[r²SCAN+U] Na2BiNi2V3O12 (I41/acd): ρ = 5.00 g/cm3, energy relative to competing phases = -21 meV/atom
[r²SCAN+U] NaNi2O4 (Pmmn) (remark: without scattering by spins): lattice thermal conductivity along the a axis at 300 K from the Boltzmann transport equation with r2SCAN+U = 2.62 W/m-K, b-axis κ_L at 300 K from the phonon BTE with r2SCAN+U = 19.13 W/m-K, κ_ph ∥ c (300 K, BTE, r2SCAN with Hubbard U) = 12.71 W/m-K, largest principal value of the r2SCAN+U BTE lattice thermal conductivity tensor at 300 K = 19.13 W/m-K, average lattice thermal conductivity of the isotopically pure crystal at 300 K (BTE, r2SCAN+U) = 11.87 W/m-K
[r2SCAN] CuAlSi2As4 (Pc): average volume per atom = 21.1 A^3/atom
[HSEsol, of the electrons alone, at long wavelengths] MgAuInS3 (R3m): double refraction = 0.131, refr. index = 2.318
[Boltzmann equation in the hybrid HSE06] HfSnO4 (Pmn21): fractional contribution of the wave-like channel to κ_ph at T = 300 K (BTE, HSE06 force constants) = 1.50 %, ratio of maximum to minimum directional lattice thermal conductivity at 300 K from the Boltzmann transport equation with HSE06 = 1.96, HSE06 lattice thermal conductivity along the least conductive direction at 300 K = 17.3 W/m-K, avg. phonon linewidth/frequency (300 K, BTE, HSE06) = 1.06 %, average κ_L at 300 K (HSE06, BTE) = 23.41 W/m-K
[r2SCAN] BeAl2S4 (Fd-3m): formation energy per atom = -1.23 eV per atom
[Boltzmann equation in r²SCAN+U+rVV10] MnV5Cl12 (P-3m1): mean phonon Γ/ω at 300 K (r2SCAN+U BTE) = 1.00 %
[r2SCAN] YNbB4 (P6/mmm): formation energy per atom = -0.74 eV per atom
[r²SCAN+rVV10] PbSnGe2Te4 (R3m): bulk modulus = 36 GPa
[r2SCAN] Ag4AsSe4I (I-4): formation energy per atom = -0.16 eV per atom
[r²SCAN+D4] W6Mo (R-3m): bulk modulus = 317 GPa
[r²SCAN+rVV10] zinc monoantimonide (ZnSb) (P63/mmc): average volume per atom = 27.6 A^3/atom [experimental value: ZnSb (Pbca): volume = 24.41 Å³/atom (diffraction)]
[r²SCAN+rVV10] ZnAl2GeSb4 (I-4): shear elastic modulus = 32 GPa, E-modulus = 81 GPa
[r²SCAN+U] γ-Bi2MoO6: ρ = 8.08 g/cm3, energy relative to competing phases = -20 meV/atom [experimental value: density = 8.28 g/cm³ (koechlinite, X-ray density)]
[Boltzmann equation in r²SCAN+rVV10] Cd4BeSe5 (I-4): Wigner coherence term as a fraction of the total lattice thermal conductivity at 300 K (r2SCAN, Boltzmann transport) = 2.60 %, ratio of κ_L in the most conductive direction to that in the least conductive at 300 K (Boltzmann transport, r²SCAN) = 1.24, worst-direction phonon thermal conductivity k_ph at 300 K (Boltzmann transport, r2SCAN) = 3.33 W/m-K, r2SCAN BTE mode-averaged phonon linewidth normalized by frequency at 300 K = 1.44 %, mean phonon thermal conductivity κ_ph at 300 K calculated using r2SCAN with van der Waals corrections = 3.9 W/m-K
[Boltzmann equation in the hybrid HSE06] ZnBe5O6 (P31m), temperature: 300: average κ_L at 300 K (HSE06, BTE) = 44.04 W/m-K, lowest directional lattice thermal conductivity at 300 K from the Boltzmann transport equation with HSE06 = 42.56 W/m-K, ratio of maximum to minimum directional lattice thermal conductivity at 300 K from the Boltzmann transport equation with HSE06 = 1.10, avg. phonon linewidth/frequency (300 K, BTE, HSE06) = 0.49 %, fractional contribution of the wave-like channel to κ_ph at T = 300 K (BTE, HSE06 force constants) = 1.43 %
[r2SCAN] 4H-gallium monophosphide: computed lowest direct bandgap = 1.88 eV [experimental value: GaP (zincblende, F-43m): smallest direct gap = 2.8 eV (0 K)]
[r2SCAN] BaBe2Si2O7 (Pmn21): bulk modulus = 93 GPa
[r²SCAN+rVV10] Sr7LaO8 (Fm-3m): bulk modulus = 102 GPa
[Meep, on r²SCAN+D4] Li6SbTe2 (P-3m1): extinction ratio of the wire grid at 248 nm = 46.1 dB, 248 nm transmittance as a wire-grid polarizer = 32 %
[Boltzmann equation in PET-MAD, on a structure that the potential relaxed and DFT didn't] HfZrO4 (I-4m2), temperature: 300: wave-like tunneling fraction of κ_L at 300 K from the Boltzmann transport equation with a machine learning potential = 3.25 %, relative contribution of four-phonon processes to the scattering of heat-carrying modes at 300 K, from the Boltzmann transport equation with a machine-learned potential = 10.3 %, MLIP-BTE mean free path Λ_50 at 50% thermal conductivity accumulation at 300 K = 28.7 nm, 300 K lattice thermal conductivity (LTC) along a from the Peierls–Boltzmann equation using a machine-learned potential = 14.41 W/m-K, MLIP-BTE κ_l ∥ b at 300 K = 14.41 W/m-K, c-axis lattice thermal conductivity at 300 K from the Boltzmann transport equation with a machine-learned potential = 4.53 W/m-K
[rev-vdW-DF2] BiMgSiF9 (R3c): average volume per atom = 13.2 A^3/atom
[r2SCAN] AlMoO3 (P-31m): ρ = 4.85 g/cm3, energy relative to competing phases = 277 meV/atom, cohesive energy = 5.88 eV per atom
[r²SCAN+rVV10] Ca6N2Te3 (R-3c): formation energy per atom = -1.58 eV per atom